Simulation summary

We ran DFT (PBEsol) on orthorhombic KAlSeTe (I212121, No. 24) (uniaxial strain ∥ [010]: +3.6%, transverse dimensions constant) and found that its static dielectric constant is 11.0. We ran DFT (PBEsol) on cubic MgTiRhIn (F-43m, No. 216) (lattice fixed to that of MgTiRhAl) and found that its static dielectric constant is 34.7. We ran r2SCAN meta-GGA on Cs2NaLiTe2 (P-4m2) and found that its static dielectric constant is 9.2. We ran DFT (PBEsol) on cubic RhAsSe (P213, No. 198) and found that its static dielectric constant is 26.3. We ran DFT (PBEsol) on trigonal NaGaSbH (P3m1, No. 156) (remark: doubtful) and found that its static dielectric constant is 17.4. We ran DFT (PBEsol) on rhombohedral RbNbO3 (R3m, No. 160) and found that its static dielectric constant is 26.5. Measurements on RbNbO3 (Amm2) find a static permittivity of 76 (powder, 200 K, dielectric measurement). When tetragonal Al2PAs (I-42d, No. 122) is calculated with DFT (PBEsol), the static dielectric constant is 11.0. We ran r2SCAN+D4 on monoclinic Cs2SiS3 (C2/m, No. 12) and found that its static dielectric constant is 6.9. When monoclinic Rb2HfBr4I2 (C2/m, No. 12) (uniaxial strain ε = -2.4% along [010]) is calculated with r2SCAN meta-GGA, the static dielectric constant is 7.1. We ran r2SCAN meta-GGA on monoclinic ScGaIn2S6 (Pm, No. 6) and found that its static dielectric constant is 11.8. We ran DFT (PBEsol) on monoclinic K2SiGeH6 (Pm, No. 6) and found that its static dielectric constant is 7.6. When tetragonal scheelite BiVO4 (ε_biax = +2% in the (001) plane, all other strains zero) is calculated with DFT (PBEsol), the static dielectric constant is 125.4. Measurements on unstrained BiVO4 (monoclinic scheelite) find a static permittivity of 68 (ceramic, at microwave frequency). We ran r2SCAN+D3(BJ)-ATM on InVO4 (I41/a) and found that its static dielectric constant is 19.7. When Cs5CuO2Te (P4/mmm) (at 0.5 GPa) is calculated with r2SCAN+D3(BJ)-ATM (remark: doubtful), the static dielectric constant is 9.5. We ran r2SCAN meta-GGA on tetragonal CsRbBr2F2 (I4mm, No. 107) (under an applied pressure of 1 GPa) and found that its static dielectric constant is 7.8. We ran DFT (PBEsol) on trigonal CsRbBr2 (P-3m1, No. 164) ((2+2) SL) and found that its static dielectric constant is 5.5.